crystal & symmetry & system & measured & theory & remark & result \\
\hline
WRhNi2 & I4/mmm & -1% biaxial strain in the (100) plane & - & DFT (r2SCAN) & - & lattice constant c 7.397 Å; density 13.53 g/cm³; mean distance to the nearest neighbour 2.585 Å; shortest distance from W to its first shell of neighbours 2.583 Å; longest distance from W to its first shell of neighbours 2.622 Å; strain normal to the (100) plane 1.226 % \\
Al1 Fe3 & Fm$\bar{3}$m, no. 225 & -3.6% uniaxial strain along [111], other dimensions held & unstrained Al1 Fe3 (Fm-3m): band gap = 0 eV (metallic, no gap) & hybrid DFT (HSE06) & - & calculated band gap 0.00 eV \\
Pb6SiSe8 & F-43m & - & - & DFT (r2SCAN) & - & volume 39.3 Å³ per atom \\
Cu1 Hf5 Mn4 & P4/mmm, no. 123 & - & - & DFT (PBEsol) & - & lattice constant a 3.131 Å; lattice constant c 15.79 Å; density 12.61 g/cm³; mean distance to the nearest neighbour 2.697 Å; shortest distance from Mn to its first shell of neighbours 2.657 Å; longest distance from Mn to its first shell of neighbours 2.727 Å \\
SrZnO2 & P4/mmm & - & - & hybrid DFT (HSE06) & doubtful: it includes the strain energy of another functional's geometry & formation energy -2.00 eV per atom \\
Al4 Au1 Ni2 & R$\bar{3}$m, no. 166 & - & - & DFT (PBEsol) & - & formation energy -0.39 eV per atom \\
Co2 Ta3 V1 & Fmm2, no. 42 & +1% uniaxial strain along [001] & - & hybrid DFT (HSE06) & - & calculated band gap 0.00 eV \\
BaAgSn6 & P4/mmm & - & - & DFT (PBEsol) & - & volume 29.4 Å³ per atom \\
ZrNiSi2 & Cmcm & - & - & DFT (PBEsol) & - & elastic Debye temperature 487.9 K \\
C$_{18}$H$_{10}$Cl$_{2}$O$_{2}$S$_{2}$ & P$\bar{1}$, no. 2 & at 8 GPa & C18H10Cl2O2S2 (P-1) at ambient pressure: optical gap = 2.08 eV (295 K, optical spectroscopy) & DD-RSH-CAM & - & calculated smallest direct gap 2.382 eV \\
Ag1 Cu1 In2 S4 & I$\bar{4}$2m, no. 121 & - & - & N12 & - & hole mass (harmonic mean over directions) 0.256 m_e; shear modulus (Hill average) 23.12 GPa; Young's modulus (Hill average) 62.11 GPa; elastic constant C11 85.40 GPa; elastic constant C12 59.89 GPa \\
Ag2 Al1 Ga1 S1 Se3 & P1, no. 1 & - & - & DFT (PBEsol) & - & shear modulus (Hill average) 17.47 GPa; Young's modulus (Hill average) 46.85 GPa; Poisson's ratio (Hill average) 0.341; longitudinal speed of sound in a polycrystal 3.728 km/s; transverse speed of sound in a polycrystal 1.833 km/s \\
Nb4Al3 & I4/mmm & - & - & DFT (PBEsol) & - & volume 17.1 Å³ per atom \\
Co1 O8 Sr4 Ti1 & Cmmm, no. 65 & - & - & DFT (PBEsol) & - & density of states within about 0.4 eV of the Fermi level 0.320 states/eV per atom; spin polarisation near the Fermi level -71.69 %; largest spin moment on one atom 0.693 μB \\
Hf2 S5 Se1 Sn1 & P3m1, no. 156 & -3% biaxial strain in the (0001) plane & - & TASK & - & electron effective mass 0.48 electron masses \\
Pd2 Se6 Te1 & P$\bar{3}$1m, no. 162 & - & - & hybrid DFT (HSE06) & - & lowest optical phonon at the zone centre (negative if imaginary) 46.48 cm⁻¹ \\
ordered ZnSe$_{0.8}$Te$_{0.2}$ & R3m, no. 160 & - & - & SevenNet-0 (machine-learned potential) & - & formation energy -0.66 eV per atom \\
Mo3 S2 Te4 & P3m1, no. 156 & at 3 GPa & - & optPBE-vdW & - & volume 22.8 Å³ per atom \\
Cu1 Hf1 Zr2 & P4/mmm, no. 123 & - & - & MS-PBEl & - & volume 19.8 Å³ per atom \\
FeCu2 & P21/m & +1.5% shear strain between [100] and [010] & - & DFT (r2SCAN) & not the ground state & density of states within about 0.4 eV of the Fermi level 0.710 states/eV per atom; largest spin moment on one atom 2.899 μB \\
WCr2PtC & P4/mmm & -0.5% biaxial strain in the (001) plane & - & PBEsol+DMFT & - & largest lasting moment of a d shell in the paramagnet 0.740 μB; largest instantaneous moment of a d shell 2.137 μB; mass enhancement of the quasiparticles 1.613 \\
Co2 Ga2 Se5 & P$\bar{3}$m1, no. 164 & at 1.5 GPa & - & HISS & - & calculated band gap 0.00 eV \\
Al2CuAgO4 & P-6m2 & - & - & MACE-MPA-0 (machine-learned potential) & - & shear modulus (Hill average) 72.21 GPa; Young's modulus (Hill average) 188.9 GPa; elastic constant C11 278.9 GPa; elastic constant C12 88.02 GPa; elastic constant C13 77.45 GPa; elastic constant C33 463.4 GPa \\
Hf3Zr3CoBi2 & P-62m & - & - & DFT (r2SCAN) & - & lattice constant a 7.843 Å; lattice constant c 3.646 Å; density 10.99 g/cm³; mean distance to the nearest neighbour 2.824 Å; shortest distance from Bi to its first shell of neighbours 3.026 Å; longest distance from Bi to its first shell of neighbours 3.092 Å \\